Calculated properties

formula, symmetry, case, theory, remark, result, observed
Sn4Zn2S3Se3, #12, -, r2SCAN, -, mean atomic volume 24 A^3/atom, -
Ag2CoAu9, #12, -, PBEsol, -, net spin moment 0.2 μB per atom, -
CoFe5, #38, -, r2SCAN, doubtful: it relaxed to a cell whose proportions differ from the given one's by over 8%, calculated band gap 0.0 eV, -
Ni4Si, #129, on the lattice of Pt4Si, r2SCAN, -, electronic density of states near the Fermi level (within about 0.2 eV) 1.061 states/eV per atom; spin polarisation of the electronic states near the Fermi level -62.09 %; highest spin magnetic moment among all atomic sites 0.932 Bohr magnetons, -
Sn4SSeTe2, #65, -, vdW-DF-cx, -, mean atomic volume 29 A^3/atom, -
MnRhAs, #189, spins parallel, AM05, -, net spin moment 1.1 μB per atom, -
Ta2SnS6, #12, -, rev-vdW-DF2, -, electronic density of states near the Fermi level (within about 0.4 eV) 0.151 states/eV per atom, -
Ba2Ag4CuGe3, #115, -, PBEsol, -, mean atomic volume 22 A^3/atom, -
SrGaSiH, P3m1, -, PBEsol, -, mean atomic volume 18 A^3/atom, volume 19.00 Å³/atom (diffraction)
Co5PdFe2, R3m, -, SevenNet-l3i5 (machine-learned potential), without LO-TO splitting, ω_max(Γ) 375 cm-1, -
CuS, R3m, -, HSE06, -, calculated band gap 0.0 eV, -
CaAs, P-62m, +0.5% uniaxial strain along [0001], MACE-MPA-0 (machine-learned potential), -, E(ε) − E(0) 0.193 meV atom⁻¹; σ_uniaxial (tensile > 0) 0.462 GPa, -
CaCu2AsSb, #156, -, PET-OMat-S (machine-learned potential), -, polycrystalline shear modulus in the Voigt-Reuss-Hill approximation 18.06 GPa; Young's modulus (Voigt–Reuss–Hill average) 48.86 GPa; c11 84.35 GPa; c12 46.30 GPa; c13 41.85 GPa; c33 70.96 GPa, -
CaPbSn2O6, #25, at 12 GPa, GLLB-SC, -, calculated band gap 4.6 eV, -
Ti3NbO8, #65, -, PBEsol, -, mean atomic volume 9 A^3/atom, -
Sc2CF2, #166, +1.5% shear strain between [11-20] and [0001], HSE06+D3(BJ), -, calculated band gap 1.8 eV, -